| Crystal | Space group | System | Functional | Remark | Result | measured |
|---|---|---|---|---|---|---|
| RbLi2ScSb2 | P-3m1 | - | DFT (r2SCAN) | - | calculated minimum direct band gap 0.712 eV | - |
| VPtS2Se2 | P3m1, No. 156 | - | rVV10 | - | elastic tensor component C13 32.39 GPa; elastic tensor component C33 35.78 GPa; elastic tensor component C44 16.59 GPa; largest local magnetic moment (spin contribution) 1.241 μB; VRH Poisson's ratio 0.312 | - |
| GeSi5 | Imm2 | - | PET-OMAD-S (machine-learned potential) | - | Hill-averaged shear modulus G_H 48.64 GPa; Hill-averaged Young's modulus 122.3 GPa; VRH Poisson's ratio 0.257; empirical-model Hv 7.345 GPa; longitudinal sound velocity v_l (polycrystalline) 7.177 km/s; polycrystalline transverse sound velocity 4.103 km/s | - |
| YCo2Ag | P4/mmm, No. 123 | constrained to the ScCo2Ag lattice | DFT-PBEsol | without LO-TO splitting | highest Γ-point phonon frequency 269 1/cm | - |
| Lu2InSn3O6 | C2/m, No. 12 | - | DFT-PBEsol | - | DOS within ~0.4 eV of E_F 0.132 states/eV per atom; Hill-averaged shear modulus G_H 46.11 GPa; Hill-averaged Young's modulus 121.9 GPa; VRH Poisson's ratio 0.322; longitudinal sound velocity v_l (polycrystalline) 4.737 km/s; polycrystalline transverse sound velocity 2.429 km/s | - |
| LaZnCd | P63/mmc, No. 194 | - | DFT (LDA) | - | calculated E_gap 0.00 eV | - |
| Na2SnGeI6 | R3, No. 146 | - | hybrid DFT (HSE06) | doubtful | electron effective mass m* 0.52 m0 | - |
| Rb2P5N | Fmmm | - | r²SCAN+D3(BJ) | - | calculated E_gap 0.92 eV | - |
| B5N2P2As | Imm2, No. 44 | - | r²SCAN+D4 | - | lowest zone-center optical phonon frequency (negative if imaginary) 160.2 1/cm | - |
| CsCo2P2 | I4/mmm, No. 139 | ε_[001] = -0.8%, uniaxial | DFT (r2SCAN) | - | lattice constant a 3.674 Å; cell parameter along the c axis 14.48 Å; density 5.313 g/cm3; nearest-neighbor distance averaged over all atoms 2.459 Å; smallest first-neighbour distance of phosphorus 2.182 Å; longest P–neighbour distance in the first coordination sphere 2.182 Å | - |
| AuGaSSe | I212121, No. 24 | constrained to the AgGaSSe lattice | SevenNet-0 (machine-learned potential) | without LO-TO splitting | highest Γ-point phonon frequency 260 1/cm | - |
| CdZnSSe | P3m1, No. 156 | -2.4% equibiaxial strain in (0001), other strain components zero | SCAN0 | - | calculated minimum direct band gap 3.213 eV | Cd0.5Zn0.5S0.5Se0.5 (wurtzite, P63mc): band gap = 2.45 eV (film, 300 K, optical transmission) |
| W3MoSi8 | P4/mmm, No. 123 | - | DFT (r2SCAN) | - | V/N 13.4 A^3/atom | - |
| ε-InSe | - | +1.12% shear deformation between [1-100] and [0001] | r²SCAN+D3(BJ) | without LO-TO splitting | highest Γ-point phonon frequency 229 1/cm | unstrained InSe (P-6m2): highest zone-centre phonon = 226 cm⁻¹ (Raman scattering) |
| Hf2As | I4/mmm | - | rMS-RPBEl | - | ΔH_f -0.59 eV atom⁻¹ | - |
| Ag2HgSnS2Te2 | Fmm2, No. 42 | - | hybrid DFT (HSE06) | - | calculated minimum direct band gap 0.343 eV | - |